PbSiC2 (P3m1); HSE06@PBE; calculated lowest direct band-gap energy E_dir: 0.938 eV
ordered Sn0.75Ge0.25O2 (Cmmm); HSE06; calculated lowest direct band-gap energy E_dir: 2.740 eV
Ga5InN6 (Cm), under biaxial strain of +4.5% in the (001) plane, other dimensions fixed; HSE06@PBE; calculated lowest direct band-gap energy E_dir: 1.821 eV
AlBN2 (P-3m1); rVV10; calculated lowest direct band-gap energy E_dir: 2.034 eV
TiHfPb2O6 (P4/mmm); HSE06; calculated lowest direct band-gap energy E_dir: 2.815 eV
Pb2ScVO6 (Amm2), on the lattice of Pb2ScNbO6; HSEsol; calculated lowest direct band-gap energy E_dir: 3.409 eV
3C-AlN, biaxially strained by +2% in the (111) plane; GW (G0W0 from PBE); calculated lowest direct band-gap energy E_dir: 5.070 eV [measured: AlN (F-43m): smallest direct gap = 5.93 eV (film, spectroscopic ellipsometry)]
rutile TiO2, biaxially strained by -2.4% in the (100) plane; LDA+U; calculated lowest direct band-gap energy E_dir: 2.238 eV [measured: unstrained TiO2 (rutile, P42/mnm): smallest direct gap = 3.2 eV]
cubic perovskite ZrSrO3; GW (G0W0 from PBE); calculated lowest direct band-gap energy E_dir: 5.271 eV
cubic TiSrO3, under biaxial strain of -3.6% in the (110) plane, other dimensions fixed; HSEsol; calculated lowest direct band-gap energy E_dir: 3.457 eV [measured: unstrained TiSrO3 (Pm-3m): smallest direct gap = 3.85 eV (spectroscopic ellipsometry at room temperature)]
ordered Hf0.5Ti0.5O2 (I-4m2), strained +2.25% in shear between [110] and [001]; GW (G0W0 from PBE) (remark: doubtful: the cells may differ in a second way, such as a distortion that only some of them made, so their differences needn't come from the stated change); calculated lowest direct band-gap energy E_dir: 4.604 eV
GaInSe3, two-dimensional (2D) nanosheet, in-plane uniaxial ε = -1%, ⊥ shortest lattice translation; LDA; calculated lowest direct band-gap energy E_dir: 0.309 eV
Y2TiO5 (Cmcm); B3LYP; calculated lowest direct band-gap energy E_dir: 5.135 eV
AlGa5N6 (Cm); WC; calculated lowest direct band-gap energy E_dir: 2.246 eV
Al2RbKGe2O8 (P3); HSE06; calculated lowest direct band-gap energy E_dir: 5.476 eV
ordered WSe0.25S1.75 (Cm), biaxially strained by -3% in the (100) plane; PBE0@PBE; calculated lowest direct band-gap energy E_dir: 2.519 eV
TiZr2HfO8 (Pm), +0.5% uniaxial strain parallel to [001]; GGA-PBE; calculated lowest direct band-gap energy E_dir: 3.673 eV
cubic Ba2BiTaO6 (Fm-3m), +1.6% biaxial strain in the (001) plane; optB88-vdW; calculated lowest direct band-gap energy E_dir: 2.740 eV [measured: Ba2BiTaO6 (R-3): band gap = 3.2 eV (film, 40 nm, optical absorption)]
ScCdRbN2 (P-4m2), same cell size and shape as RbMgScN2; B3LYP; calculated lowest direct band-gap energy E_dir: 2.756 eV
InCu7O4 (P2/m), +1.5% uniaxial strain along [001]; GGA-PBE; calculated lowest direct band-gap energy E_dir: 0.704 eV
CdPbSSe (R3m), biaxially strained by +2% in the (11-20) plane; HSE06@PBE; calculated lowest direct band-gap energy E_dir: 1.475 eV
ordered Ga0.25Al0.75N (P3m1); HSE06; calculated lowest direct band-gap energy E_dir: 4.509 eV [measured: Ga0.25Al0.75N (alloy, wurtzite, P63mc): band gap = 5.25 eV (film, 300 K, deep-UV photoluminescence)]
ordered Si0.5Ge0.5 (Pmma); PBEsol0; calculated lowest direct band-gap energy E_dir: 1.751 eV
HfSSe, sheet; GGA-PBEsol; calculated lowest direct band-gap energy E_dir: 1.626 eV